Calculated properties

Crystal; Space group; System; measured; Functional; Remark; Result
Li2GeVO4; No. 31; -; -; PBE+U; -; largest on-site spin moment 2.700 Bohr magnetons
Re2O4Cl5; No. 1; (001) plane strained biaxially by -0.75%; -; HSE06@PBE; -; largest on-site spin moment 0.677 Bohr magnetons
CdMnSeTe; No. 8; uniaxially strained by +1.5% along [100]; -; PBEsol; -; "largest on-site spin moment 3.954 Bohr magnetons; strain-induced change in total energy 0.696 meV/atom; uniaxial tensile stress (negative in compression) 0.525 GPa"
V7AgO12; C2/m; -; -; PBE+U; -; largest on-site spin moment 1.910 Bohr magnetons
Li2Ni2MnO6; No. 5; -; -; r2SCAN; -; largest on-site spin moment 2.920 Bohr magnetons
K2AgFeF6; Fm-3m; +2% uniaxial strain along [111]; -; PBE; not the ground state; "largest on-site spin moment 4.094 Bohr magnetons; strain-induced change in total energy 0.828 meV/atom; uniaxial tensile stress (negative in compression) 0.261 GPa"
KFeBO3; P212121; -; -; PBE+U; -; largest on-site spin moment 3.730 Bohr magnetons
spinel FeCr2S4; No. 227; -; ordered moment = 4.2 μB (powder, for Fe, neutron diffraction); PBE; not the ground state; largest on-site spin moment 3.155 Bohr magnetons
Hf2TiVO8; No. 8; -; -; PBEsol; -; largest on-site spin moment 0.717 Bohr magnetons
Cs4CdNi3F12; R-3m; +3.6% biaxial strain in the (0001) plane; -; r2SCAN; -; "largest on-site spin moment 1.751 Bohr magnetons; strain-induced change in total energy 10.53 meV/atom; mean in-plane normal stress in the tension-positive convention 2.982 GPa"
PbMnI4; R-3m; -; -; LDA; -; largest on-site spin moment 4.766 Bohr magnetons
Ti2Cl3Br3; -; sheet, +1% in-plane biaxial strain; -; PBE+rVV10L; -; largest on-site spin moment 0.831 Bohr magnetons